Within PBE+D3(BJ), NbMo3S8 (Imm2) (+1.6% biaxial strain in the (010) plane) is found to have a lattice parameter a of 3.243 angstrom, a cell length b of 23.75 angstrom, a c of 5.620 angstrom, a density of 4.890 g/cm^3, an avg. NN distance rNN of 2.419 angstrom and a minimum distance from Nb to its nearest neighbors of 2.445 angstrom.
Within PBE, Al2SbAs (P-4m2) (at 4 GPa) is found to have a lattice parameter a of 4.147 angstrom, a c of 5.858 angstrom, a density of 4.131 g/cm^3, an avg. NN distance rNN of 2.507 angstrom and an average Al-site bond length (4 nearest neighbors) of 2.540 angstrom.
Within PBE, PdNiSi₂ (Pmc2₁, #26) (-1% biaxial strain parallel to (100)) is found to have a lattice parameter a of 3.438 angstrom, a cell length b of 5.871 angstrom, a c of 5.356 angstrom, a density of 6.796 g/cm^3, an avg. NN distance rNN of 2.342 angstrom and a minimum distance from Pd to its nearest neighbors of 2.408 angstrom.
Within PBE+U, KAgCoO₂ (P-1, #2) is found to have a lattice parameter a of 6.442 angstrom, a cell length b of 7.250 angstrom and a c of 8.270 angstrom.
Within PBEsol, B2 MgTl (Pm-3m, #221) is found to have a lattice parameter a of 3.605 angstrom, a density of 8.103 g/cm^3 and an avg. NN distance rNN of 3.122 angstrom. Experimentally, it has a = 3.63 Å (CsCl type).
CoZnO₂ (P3m1, #156) (+0.75% biaxial strain parallel to (0001)) was studied in PBE (remark: not the ground state), where its lattice parameter a equals 3.265 angstrom, its c equals 5.274 angstrom, its density equals 5.331 g/cm^3, its avg. NN distance rNN equals 1.988 angstrom, its minimum distance from O to its nearest neighbors equals 1.986 angstrom and its longest O–X distance (X = first-shell neighbor) equals 2.009 angstrom.
CdAs (Pbca, #61) was studied in PBE, where its lattice parameter a equals 6.106 angstrom, its cell length b equals 7.937 angstrom, its c equals 8.170 angstrom, its density equals 6.285 g/cm^3 and its avg. NN distance rNN equals 2.577 angstrom. When it is measured, a = 5.993, b = 7.819, c = 8.011 Å (powder, X-ray diffraction, on the paper's own axes) and the density is 6.63 g/cm³ (orthorhombic).
Within PBEsol, GeSi7 (P3m1) is found to have a lattice parameter a of 3.842 angstrom, a c of 12.70 angstrom, a density of 2.754 g/cm^3 and an avg. NN distance rNN of 2.357 angstrom.
Within PBE, Ti₃C₂Si (P6₃/mmc, #194) (-1.6% biaxial strain parallel to (0001)) is found to have a lattice parameter a of 3.025 angstrom, a c of 17.90 angstrom, a density of 4.582 g/cm^3, an avg. NN distance rNN of 2.197 angstrom, a minimum distance from Si to its nearest neighbors of 2.699 angstrom and a longest Si–X distance (X = first-shell neighbor) of 2.699 angstrom. Experiment gives unstrained Ti3C2Si (P63/mmc) a = 3.07, c = 17.67 Å and a density of 4.51 g/cm³ (ceramic, bulk density, near fully dense, minor TiC and TiSi2, immersion).
Within LDA, PbHfO2S (P4/mmm) (at 9 GPa) is found to have a lattice parameter a of 3.989 angstrom, a c of 4.901 angstrom, a density of 9.575 g/cm^3, an avg. NN distance rNN of 2.251 angstrom, a minimum distance from Pb to its nearest neighbors of 2.821 angstrom and a longest Pb–X distance (X = first-shell neighbor) of 3.160 angstrom.
Within PBEsol, GaAl₂B₂N₅ (Cm, #8) (+1% axial strain in the [001] direction) is found to have a lattice parameter a of 14.93 angstrom, a cell length b of 2.865 angstrom, a c of 4.225 angstrom, a density of 4.124 g/cm^3, an avg. NN distance rNN of 1.689 angstrom and a minimum distance from N to its nearest neighbors of 1.565 angstrom.
Rb₂NiTe₂ (Immm, #71) (-2% axial strain in the [010] direction) was studied in PBE, where its lattice parameter a equals 3.922 angstrom, its cell length b equals 8.018 angstrom, its c equals 10.97 angstrom, its density equals 4.666 g/cm^3, its avg. NN distance rNN equals 3.016 angstrom and its minimum distance from Rb to its nearest neighbors equals 3.696 angstrom.
Within r²SCAN+D3(BJ), SnS₂ (Fd-3m, #227) is found to have a lattice parameter a of 10.35 angstrom, a density of 4.380 g/cm^3, an avg. NN distance rNN of 2.568 angstrom and a shortest Sn–X distance (X any atom) of 2.568 angstrom. As measured, SnS2 (hexagonal, P-3m1) has a density of 4.5 g/cm³.
Pb3HfZr2O9 (P3m1) was studied in PBEsol, where its lattice parameter a equals 5.852 angstrom, its c equals 7.276 angstrom, its density equals 8.671 g/cm^3, its avg. NN distance rNN equals 2.108 angstrom, its minimum distance from Hf to its nearest neighbors equals 2.018 angstrom and its longest Hf–X distance (X = first-shell neighbor) equals 2.140 angstrom.
ordered Ga₀.₅Al₀.₅N (P4/mmm, #123) (-1.6% biaxial strain parallel to (001)) was studied in PBEsol, where its lattice parameter a equals 2.880 angstrom, its c equals 4.204 angstrom, its density equals 5.938 g/cm^3, its avg. NN distance rNN equals 2.037 angstrom, its minimum distance from N to its nearest neighbors equals 2.037 angstrom and its longest N–X distance (X = first-shell neighbor) equals 2.102 angstrom.
Rb₂Mn₃SnF₁₂ (R-3m, #166) was studied in PBE+U, where its lattice parameter a equals 7.648 angstrom and its c equals 19.94 angstrom.
Within r2SCAN, ordered PtGe₀.₁₂₅Si₀.₈₇₅ (Pm, #6) is found to have a lattice parameter a of 5.650 angstrom, a cell length b of 3.611 angstrom, a c of 11.98 angstrom, a density of 12.44 g/cm^3, an avg. NN distance rNN of 2.423 angstrom and a β (conventional cell) of 90.08 °.
CaCd2ZnO4 (Pm) (Pm order with 62% unlike pairs) was studied in PBE, where its lattice parameter a equals 5.674 angstrom, its cell length b equals 3.606 angstrom, its c equals 6.250 angstrom, its density equals 5.120 g/cm^3 and its avg. NN distance rNN equals 2.110 angstrom.
ordered TiSi₀.₅Ge₀.₅ (P-6m2, #187) (-1.6% biaxial strain parallel to (0001)) was studied in PBEsol, where its lattice parameter a equals 3.420 angstrom, its c equals 6.587 angstrom, its density equals 4.888 g/cm^3, its avg. NN distance rNN equals 2.559 angstrom, its minimum distance from Ti to its nearest neighbors equals 2.547 angstrom and its longest Ti–X distance (X = first-shell neighbor) equals 2.595 angstrom.
Within PBE+D3(BJ), beta-InSe (+0.5% biaxial strain parallel to (0001)) is found to have a lattice parameter a of 4.047 angstrom, a c of 16.68 angstrom, a density of 5.440 g/cm^3, an avg. NN distance rNN of 2.663 angstrom, a minimum distance from Se to its nearest neighbors of 2.663 angstrom and a longest Se–X distance (X = first-shell neighbor) of 2.663 angstrom. Experimentally, unstrained InSe (P63/mmc) has a = 4, c = 16.62 Å (powder, X-ray diffraction). Experimentally, unstrained InSe (hexagonal, P63/mmc) has a density of 5.55 g/cm³.
Na₄MgFe₃F₁₂ (Im-3m, #229) was studied in PBE+U, where its lattice parameter a equals 8.161 angstrom.
Within PBEsol, α-BeSO₄ is found to have a lattice parameter a of 4.534 angstrom, a c of 6.923 angstrom, a density of 2.452 g/cm^3 and an avg. NN distance rNN of 1.501 angstrom. Experiment gives it a = 4.493, c = 6.894 Å (tetragonal) and a density of 2.443 g/cm³ (tetragonal, 298 K).
Within r2SCAN, AgInS₂ (R-3m, #166) is found to have a lattice parameter a of 3.788 angstrom, a c of 19.26 angstrom, a density of 5.971 g/cm^3 and an avg. NN distance rNN of 2.682 angstrom. In experiments on AgInS2 (R-3m), a = 3.772, c = 19.349 Å (293 K, synchrotron powder X-ray diffraction). In experiments on AgInS2 (chalcopyrite, I-42d), the density is 5 g/cm³ (low-temperature form).
Within PBE+D3(BJ), WSnS4 (Pmma) (+0.5% uniaxial strain along [010]) is found to have a lattice parameter a of 11.12 angstrom, a cell length b of 3.368 angstrom, a c of 6.429 angstrom, a density of 5.943 g/cm^3, an avg. NN distance rNN of 2.443 angstrom and a minimum distance from S to its nearest neighbors of 2.360 angstrom.